trigonal Sn4Ge9Si3 in P3m1, [0001] axis strained by +3%, remaining dimensions unchanged by GGA-PBEsol -> calculated band gap 0.00 eV
trigonal LuY2LaO6 in P3m1 by HSEsol -> calculated smallest direct gap 5.680 eV
orthorhombic TaTiSiGe in Pmmm, +1% (001) biaxial strain by r²SCAN -> volume 15.9 Å³ per atom
SmLa in R-3m by GGA-PBEsol -> formation energy 0.01 eV per atom
orthorhombic TaSb2PO10 in Amm2 by GGA-PBE (remark: doubtful) -> hole mass (harmonic mean over directions) 2.240 m_e
NiO in R-3m, +1% biaxial strain in the (11-20) plane by GGA-PBEsol -> lattice constant a 2.937 Å, lattice constant c 7.161 Å, density 7.028 g/cm³, mean distance to the nearest neighbour 2.059 Å, shortest distance from Ni to its first shell of neighbours 2.059 Å, longest distance from Ni to its first shell of neighbours 2.081 Å [lab value: unstrained NiO (NaCl type, rhombohedrally distorted, R-3m): a = 4.18 Å; unstrained NiO (trigonal, R-3m): density = 6.79 g/cm³ (296 K, X-ray density)]
orthorhombic CoGe2 in Cmce, P = 4 GPa by LDA -> volume 13.3 Å³ per atom
rhombohedral PbSiS3 in R3c, uniaxially strained by +2% along [0001] by GGA-PBEsol -> lattice constant a 6.568 Å, lattice constant c 21.68 Å, density 4.077 g/cm³, mean distance to the nearest neighbour 2.216 Å, shortest distance from S to its first shell of neighbours 2.047 Å, longest distance from S to its first shell of neighbours 2.047 Å
tetragonal HfSi3C4 in P-4m2 by MACE-MPA-0 (machine-learned potential) (remark: doubtful: the cell is unstable against strain in DFT) -> elastic constant C44 12.39 GPa, Poisson's ratio (Hill average) 0.397, longitudinal speed of sound in a polycrystal 6.472 km/s, transverse speed of sound in a polycrystal 2.675 km/s, elastic Debye temperature 395.6 K
sphalerite ZnTe, +3% (001) biaxial strain by PBE+D3(BJ) (remark: doubtful) -> mean electronic relative permittivity 9.041 [lab value: unstrained ZnTe (cubic, F-43m): electronic permittivity = 7.3 (300 K)]
trigonal ZnHgCdS3 in P3m1, (0001) in-plane biaxial strain of +2%, no out-of-plane cell relaxation by GGA-PBE -> lowest optical phonon at the zone centre (negative if imaginary) 32.97 cm⁻¹
SiO2 in P6222, +1% uniaxial strain along [0001] by r²SCAN -> energy relative to the unstrained cell 0.433 meV/atom, uniaxial stress, positive in tension 1.079 GPa
tetragonal V5B2Si in I4/mcm, uniaxially strained by +1.2% along [100] by r²SCAN -> density of states within about 0.4 eV of the Fermi level 0.436 states/eV per atom, energy relative to the unstrained cell 2.261 meV/atom, uniaxial stress, positive in tension 5.392 GPa
orthorhombic Zr2GeSiO8 in Cmm2, at the lattice parameters of Zr2TiSiO8 by GGA-PBE (remark: without LO-TO splitting) -> highest zone-center phonon frequency 778 cm⁻¹
hexagonal Ni6BPb2 in P-62m by MACE-MPA-0 (machine-learned potential) (remark: without LO-TO splitting) -> highest zone-center phonon frequency 459 cm⁻¹
rhombohedral Hf5CN4 in R-3m by LDA -> formation energy -1.98 eV per atom
orthorhombic PbSi2C3 in Imm2 by WC -> mean electron effective mass 0.30 electron masses
tetragonal Ta3Si5 in P4/mmm by PET-OMat-S (machine-learned potential) -> elastic constant C11 79.76 GPa, elastic constant C12 254.6 GPa, elastic constant C13 128.3 GPa, elastic constant C33 236.9 GPa, elastic constant C44 49.81 GPa
B1 InN by GGA-PBE -> volume 13.0 Å³ per atom [lab value: InN (P63mc): volume = 15.39 Å³/atom (diffraction)]
monoclinic Cd4SSe2Te in Cm, uniaxially strained by -1% along [010] by PET-MAD-S 1.6 (machine-learned potential) -> energy relative to the unstrained cell 0.398 meV/atom, uniaxial stress, positive in tension -0.430 GPa
trigonal ZnHgSSe in P3m1, (0001) in-plane biaxial strain of +1.6%, no out-of-plane cell relaxation by GGA-PBEsol -> lowest optical phonon at the zone centre (negative if imaginary) 20.71 cm⁻¹
cubic AlNiFeRu in F-43m by GGA-PBE -> density of states within about 0.2 eV of the Fermi level 0.807 states/eV per atom, mean Fermi velocity 2.372 10⁵ m/s, spin polarisation near the Fermi level -63.98 %, largest spin moment on one atom 2.921 μB
orthorhombic Ni6PtPd in Pmm2, treated as non-magnetic by GGA-PBEsol -> lattice constant a 4.167 Å, lattice constant b 5.054 Å, lattice constant c 4.379 Å, density 11.77 g/cm³, mean distance to the nearest neighbour 2.483 Å
rock-salt YSe, -2.4% (001) biaxial strain by GGA-PBEsol -> volume 22.1 Å³ per atom [lab value: unstrained YSe (Fm-3m): volume = 23.76 Å³/atom (diffraction)]